Computed values

At the HSE06@PBE level, rhombohedral BiAuAsBr in R3m, no. 160 shows a computed smallest direct gap of 1.506 eV. According to PBEsol, monoclinic Pb₃SeTe₂ in C2/m, no. 12 has a computed smallest direct gap of 0.475 eV. According to PBEsol, a nanosheet of GaSe has a computed smallest direct gap of 2.217 eV. According to HSE06@PBE, trigonal Zn₃CdO₄ in P3m1, no. 156 (+1.5% uniaxial strain along [0001]) has a computed smallest direct gap of 1.693 eV. Experiment gives Zn3CdO4 (alloy, P63mc) a band gap of 2.46 eV (film, near-band-edge luminescence). According to HSE06, beta-quartz SiO₂ (+1% uniaxial strain along [0001], other dimensions held) has a computed smallest direct gap of 7.645 eV. Experimentally, unstrained SiO2 (P42/mnm) has an optical gap of 8.75 eV (single crystal, 290 K, optical absorption threshold). According to WC, monoclinic AlAgAs₂P₂ in C2, no. 5 (at 1 GPa) has a computed smallest direct gap of 1.147 eV. According to HSE06, rhombohedral Ta₂LiRbO₆ in R32, no. 155 (on the lattice of KLiTa2O6) has a computed smallest direct gap of 3.850 eV. At the r2SCAN level, a nanosheet of GeSb₂Te₄ shows a computed smallest direct gap of 0.895 eV. According to HSE06, cubic TiZrPb₂O₆ in Fm-3m, no. 225 has a computed smallest direct gap of 3.559 eV. At the r²SCAN+rVV10 level, trigonal Sn₅S₃Se₇ in P3m1, no. 156 (+1.5% biaxial strain in the (0001) plane) shows a computed smallest direct gap of 1.289 eV. At the r2SCAN level, a sheet of WMoTe4 (-0.8% biaxial strain in its plane) shows a computed smallest direct gap of 1.185 eV. According to PBE0@PBE, γ-TeO₂ (-1% biaxial strain in the (100) plane) has a computed smallest direct gap of 5.065 eV. Experimentally, unstrained TeO2 (alpha-TeO2 (paratellurite), P41212) has a smallest direct gap of 3.79 eV (powder, diffuse reflectance spectroscopy). According to HSE06+D3(BJ), Zn4SeTe3 in P3m1 has a computed smallest direct gap of 1.647 eV. According to HSE06@PBE, monoclinic SiGe in Cm, no. 8 has a computed smallest direct gap of 1.058 eV. At the HSEsol level, orthorhombic TiBaO₃ shows a computed smallest direct gap of 4.343 eV. When TiBaO3 (tetragonal, P4mm) is measured, the smallest direct gap is 3.05 eV (single crystal, 298 K, from k^2 extrapolation, optical absorption edge). At the HSE06 level, orthorhombic HfTiO₄ in Cmmm, no. 65 (on the lattice of SnHfO4) shows a computed smallest direct gap of 3.584 eV. According to HSE03, ScCu3Ga2O6 in C2/m has a computed smallest direct gap of 2.642 eV. At the HSE06@PBE level, Al2SeS in P-6m2 shows a computed smallest direct gap of 3.121 eV. At the HSE06 level, Ti2SnGeO8 in Cmm2 (on the lattice of Hf2SnGeO8) shows a computed smallest direct gap of 3.070 eV. At the r2SCAN level, rutile (TiO₂) (+3.6% shear strain between [110] and [001]) shows a computed smallest direct gap of 2.173 eV. Measurements on unstrained TiO2 (rutile, P42/mnm) find a smallest direct gap of 3.2 eV. According to PBE, antiferroelectric orthorhombic HfPbO₃ (-0.5% uniaxial strain along [010]) has a computed smallest direct gap of 2.763 eV. When unstrained HfPbO3 (perovskite, Pbam) is measured, the band gap is 3.4 eV (optical measurement). At the HSE06@PBE level, a nanosheet of Ge₂SSe (-2.4% biaxial strain in its plane) shows a computed smallest direct gap of 1.721 eV. At the GW (G₀W₀@LDA) level, wurtzite ZnS in P63mc (-2.4% biaxial strain in the (0001) plane) shows a computed smallest direct gap of 3.450 eV. When unstrained ZnS (2H, P63mc) is measured, the band gap is 3.91 eV (2 K, gap at Gamma). According to PBEsol0, sphalerite-type CdSe (-1.5% biaxial strain in the (111) plane) has a computed smallest direct gap of 1.778 eV. When unstrained CdSe (zincblende, F-43m) is measured, the band gap is 1.7 eV (300 K). According to HSE03, orthorhombic Ga₃InPAs₃ in Pmm2, no. 25 has a computed smallest direct gap of 0.846 eV. At the mBJ level, monoclinic LiNaC₂ in C2/c, no. 15 shows a computed smallest direct gap of 4.949 eV. At the HSE06 level, trigonal Al₃InN₄ in P3m1, no. 156 shows a computed smallest direct gap of 2.546 eV. At the GLLB-SC level, trigonal ZrHfS₃Se in P3m1, no. 156 (+2.4% biaxial strain in the (0001) plane) shows a computed smallest direct gap of 2.287 eV. At the HSE06@PBE level, trigonal K₂GeF₆ (+1% uniaxial strain along [0001]) shows a computed smallest direct gap of 8.469 eV. According to PBEsol, orthorhombic Hf₂N₂S in Immm, no. 71 has a computed smallest direct gap of 2.002 eV. At the rVV10 level, monoclinic AlB₃N₄ in C2/m, no. 12 (+1% biaxial strain in the (001) plane) shows a computed smallest direct gap of 2.897 eV. According to PBE, Mg4GeSiO8 in P3m1 (+3% biaxial strain in the (0001) plane) has a computed smallest direct gap of 3.623 eV.